Calculated properties

compound & space group & case & measured & functional & remark & result \\
\hline
ordered Ta0.5Nb0.5Se4 & P422 & S on the Se site (S_Se), 6.25% S substitution & - & r2SCAN meta-GGA & doubtful: the cells may differ in a second way, such as a distortion that only some of them made, so their differences needn't come from the stated change & lattice constant a 5.947 Å; lattice constant c 6.448 Å; change in volume per atom -0.463 % \\
AgInS2 & C2/m & - & AgInS2 (R-3m): volume 19.76 Å³/atom (diffraction) & DFT (PBEsol) & - & volume 23.6 Å³ per atom \\
Sr2UCu2S5 & C2/m & neutral Sr vacancy, 30-atom cell & - & PBEsol+SOC & doubtful: the moment doesn't fit the electron count, so bands are partly filled on this k-mesh & net spin moment of the cell 2.643 μB; largest spin moment on one atom 0.998 μB; largest orbital moment on one atom, in size 1.490 μB \\
TiSi & Cmcm & (010) surface, 18.6 Å thick & - & PET-OMat-S (machine-learned potential) & - & surface energy 1.69 J/m² \\
InAl3PAs3 & R3m & (11-20) surface, 8.1 Å film & - & HISS & - & electron affinity 3.94 eV \\
LiZrPtGa & F-43m & - & - & PET-OMAD-S+D3(BJ) (machine-learned potential) & without LO-TO splitting & top optical phonon 404 cm⁻¹ \\
AlGa2Se3 & P-1 & - & - & rVV10 & doubtful: it relaxed to a cell whose proportions differ from the given one's by over 8% & volume 25.8 Å³ per atom \\
CaHf3Pd12 & P4/mmm & neutral Hf vacancy (site 2 of 2), 32-atom cell, from the pure elements & - & DFT (PBEsol) & - & defect formation energy 5.61 eV \\
ordered Cd0.5Hg0.375Zn0.125S & Pm & neutral antisite Hg on the Cd sublattice (Hg_Cd) (site 3 of 4), 32-site supercell, all Δμ = 0 relative to the elemental phases & - & DFT (PBEsol) & - & defect formation energy 0.90 eV \\
KFeAgF6 & C2 & (100) surface, 11.8 Å film & - & r2SCAN meta-GGA & - & largest spin moment on one atom 4.056 μB \\
ScZr4N5 & - & (110) film, about 10 Å thick ({210} on the underlying cubic axes), with O for the outermost N & - & rev-vdW-DF2 & - & calculated band gap 0.00 eV \\
TaW2MoP4 & P3m1 & B substituting for P (next to 3 Mo and 3 W), 1 in 16 & - & DFT (PBEsol) & - & density of states within about 0.4 eV of the Fermi level 0.393 states/eV per atom \\
Hf2ScPt2Ag3 & Amm2 & - & - & rev-vdW-DF2 & - & density of states within about 0.4 eV of the Fermi level 0.535 states/eV per atom \\
TiRhCo4 & F-43m & - & - & r2SCAN meta-GGA & doubtful & density of states within about 0.4 eV of the Fermi level 1.003 states/eV per atom; spin polarisation near the Fermi level -58.33 %; largest spin moment on one atom 1.814 μB \\
ordered W0.75Mo0.25Mn2 & P3m1 & neutral antisite W on the Mn sublattice (W_Mn) (site 4 of 4), 36-site supercell, all Δμ = 0 relative to the elemental phases & - & r²SCAN+rVV10 & - & defect formation energy 0.84 eV \\
SrPt4ZnSb & P-1 & neutral Pt vacancy defect (v_Pt) (4-fold site), 42-atom supercell & - & r2SCAN meta-GGA & - & mean outward shift of the defect site's first shell of neighbours -0.001 Å; largest shift of a host atom 0.072 Å \\
RbLiHgF6 & P312 & neutral F self-interstitial (F_i), 27-site supercell, all Δμ = 0 relative to the elemental phases & - & r2SCAN meta-GGA & - & defect formation energy -0.30 eV \\
MoCo5PtAl & Amm2 & neutral Co vacancy defect (v_Co) (site 3 of 3), 32-site supercell, all Δμ = 0 relative to the elemental phases & - & PET-OMat-S (machine-learned potential) & - & defect formation energy 1.57 eV \\
Ti5Zn4Al & P4/mmm & (110) surface, 7.9 Å film & - & HISS & doubtful & net moment 0.73 μB per atom \\
ordered KNaSe0.5Te0.5 & P4mm & Rb on the Na site (Rb_Na), sublattice concentration 1/8 & - & r2SCAN meta-GGA & - & calculated widest gap near the Fermi level 2.320 eV; calculated gap between filled and empty levels 2.320 eV \\
Ru2PtNiAl4 & P4mm & In substituting for Ru (14-fold site), 1 in 8 & - & MACE-MPA-0 (machine-learned potential) & - & substitution energy 2.01 eV \\
CoC4N2H8O4 & C2/m & neutral C vacancy defect (v_C) (3-fold site), 38-atom supercell & - & rVV10 & - & net spin moment of the cell 6 μB; largest spin moment on one atom 2.483 μB \\
Cu2SnCl6 & R3 & Cd on the Cu site (Cd_Cu) (site 2 of 2), sublattice concentration 1/8 & - & r²SCAN+rVV10 & - & net spin moment of the cell 1 μB; largest spin moment on one atom 0.217 μB \\
CaIrO4 & P2_1/c & (010) surface, 7.7 Å thick & - & MACE-MPA-0 (machine-learned potential) & - & surface energy 0.75 J/m² \\
Na2Li2ZrS4 & C2/m & - & - & r2SCAN meta-GGA & - & volume 20.9 Å³ per atom \\
FeAl3Si2 & Pbcn & Ga on the Al site (Ga_Al) (10-fold site), sublattice concentration 1/12 & - & HSE06 hybrid DFT & - & density of states within about 0.4 eV of the Fermi level 0.214 states/eV per atom \\
VPt3Zn2 & P4/mmm & (101) surface, 10.7 Å thick & - & HSE06 hybrid DFT & doubtful: it includes the strain energy of another functional's geometry & surface energy 2.00 J/m² \\
WPt6In & P4/mmm & neutral antisite W on the In sublattice (W_In), 32-atom supercell & - & r²SCAN+SOC & - & density of states within about 0.4 eV of the Fermi level 0.741 states/eV per atom \\
Hf2Pt2Se5Te3 & Pm & neutral Pt vacancy (next to 3 Se and 3 Te), 24-atom cell, from the pure elements & - & HSE06+D3(BJ) & doubtful: it includes the strain energy of another functional's geometry & defect formation energy 2.74 eV \\
Ta6CrRu & I4/mmm & Fe on the Ru site (Fe_Ru), sublattice concentration 1/4 & - & DFT (PBEsol) & - & density of states within about 0.4 eV of the Fermi level 0.763 states/eV per atom \\
Ca2MgCu3As4 & C222 & Ag on the Cu site (Ag_Cu) (4-fold site), sublattice concentration 1/9 & - & r2SCAN meta-GGA & - & lattice constant a 6.005 Å; lattice constant b 6.047 Å; lattice constant c 10.42 Å; mean distance from the doped site to its 4 nearest neighbours 2.737 Å; change in volume per atom 1.351 % \\
CaZnF5 & C2/c & Hg substituting for Zn, 1 in 4 & - & r2SCAN meta-GGA & doubtful & substitution energy 2.53 eV \\